Calculated properties

Q: What does DFT (LDA) give for a nanosheet of cadmium dichloride (No. 166) (2 layers)?
A: The ionization potential is 8.12 eV.

Task: estimate the DFT-PBEsol result for the (10-10) surface of quartz (silicon(IV) oxide) (No. 154) (7.1 Å film) (remark: doubtful: the cell's symmetry or starting geometry may have kept it from a lower structure).
Answer: ionization potential 7.41 eV
As measured, SiO2 (amorphous) has an ionisation energy of 9.4 eV.

Q: What does r2SCAN+D3(BJ) give for the magnesium metasilicate (100) surface (No. 12) (20.7 Å film)?
A: The ionization potential is 6.82 eV.

Q: What does PBE+D3 give for a nanosheet of InGaSe2 (No. 160) (2 layers) (remark: doubtful)?
A: The ionization potential is 5.73 eV.

Q: What does HSE06@PBE give for a nanosheet of ZrPtS2Se2 (No. 6) (1 layer) (remark: doubtful)?
A: The ionization potential is 6.23 eV.

Task: estimate the DFT (LDA) result for the tin difluoride (001) surface (No. 92) (10.6 Å film).
Answer: ionization potential 5.42 eV

Task: estimate the PBE+D3(BJ) result for a nanosheet of MoSTe (No. 160) (2 layers) (remark: doubtful).
Answer: ionization potential 3.38 eV

Q: What does DFT-PBE give for the (010) surface of InGaAl2N4 (Cm) (6.5 Å film)?
A: The ionization potential is 5.60 eV.

Task: estimate the HSE06@PBE result for a nanosheet of Sb2SeTe2 (No. 6) (2 layers) (remark: doubtful).
Answer: ionization potential 5.02 eV

Q: What does r2SCAN+rVV10 give for the La2ScFeO6 (11-20) surface (No. 187) (7.6 Å film) (remark: not the ground state)?
A: The ionization potential is 3.79 eV.

Q: What does PBEsol+D3(BJ) give for the HgZn3S4 (010) surface (No. 8) (7.9 Å film)?
A: The ionization potential is 5.94 eV.

Task: estimate the DFT-r2SCAN result for the GaAlP2 (11-20) surface (No. 156) (3.8 Å film).
Answer: ionization potential 6.09 eV

Q: What does DFT-PBEsol give for the Sc3InN4 (11-20) surface (No. 166) (6.4 Å film)?
A: The ionization potential is 4.02 eV.

Task: estimate the DFT-PBEsol result for the (001) surface of GaAlS3 (C2/m) (6.8 Å film).
Answer: ionization potential 6.67 eV

Q: What does DFT-PBEsol give for the (11-20) surface of GeSi3 (P3m1) (15.6 Å film, hydrogen-capped)?
A: The ionization potential is 4.39 eV.

Q: What does DFT-r2SCAN give for the MgZnO2 (010) surface (No. 8) (8.2 Å film)?
A: The ionization potential is 5.83 eV.

Q: What does revPBE+D3(BJ) give for the ilmenite-type magnesium metastannate (0001) surface (9.4 Å film)?
A: The ionization potential is 6.28 eV.

Task: estimate the r2SCAN+D3(BJ) result for the Mg4SiGe (11-20) surface (No. 166) (11.2 Å film).
Answer: ionization potential 4.06 eV

Q: What does DFT-PBE give for the Al5P2As3 (010) surface (No. 8) (4.0 Å film)?
A: The ionization potential is 5.74 eV.

Task: estimate the DFT (LDA) result for the (11-20) surface of SnGe2SeTe2 (P3m1) (8.5 Å film).
Answer: ionization potential 4.88 eV

Task: estimate the DFT (LDA) result for a nanosheet of WMoS4.
Answer: ionization potential 6.09 eV

Task: estimate the WC result for a (100) thin film of LaZnSbO (about 8 Å thick (on the ordered crystal's own axes), with As for the outermost Sb).
Answer: ionization potential 2.89 eV

Q: What does PBE+D4 give for a sheet of Sb2Se2Te (R-3m) (3 layers)?
A: The ionization potential is 5.01 eV.

Q: What does DFT (LDA) give for a nanosheet of h-gallium monotelluride (3 layers)?
A: The ionization potential is 4.83 eV.
As measured, GaTe (C2/m) has an ionisation energy of 4.95 eV.

Task: estimate the DFT (LDA) result for the TlAlPAs (010) surface (No. 6) (6.2 Å film).
Answer: ionization potential 5.29 eV

Task: estimate the DFT-r2SCAN result for a nanosheet of HfSSe (No. 156) (2 layers) (remark: doubtful).
Answer: ionization potential 5.95 eV

Q: What does RPBE give for the (10-10) surface of 2H-SiC (P63mc) (10.7 Å film, hydrogen-capped)?
A: The ionization potential is 4.88 eV.

Task: estimate the DFT-PBEsol result for the (11-20) surface of NaBeAs (P63/mmc) (5.7 Å film).
Answer: ionization potential 4.52 eV

Q: What does PBE+D3(BJ) give for the Al2PAs (11-20) surface (No. 160) (6.0 Å film)?
A: The ionization potential is 5.54 eV.

Task: estimate the DFT-r2SCAN result for the zinc-blende gallium mononitride (110) surface (9.7 Å film).
Answer: ionization potential 6.00 eV
Experiment gives GaN (P63mc) an ionisation energy of 7.5 eV (p-type; sum of electron affinity and band gap).

Q: What does DFT-PBE give for a nanosheet of 2H-tungsten(IV) sulfide (No. 194) (1 layer)?
A: The ionization potential is 5.70 eV.
In experiments on WS2 (R3m), the ionisation energy is 5.74 eV (film, 1 layer).

Q: What does PBE+D3 give for the SrFCl (11-20) surface (No. 194) (8.2 Å film)?
A: The ionization potential is 6.75 eV.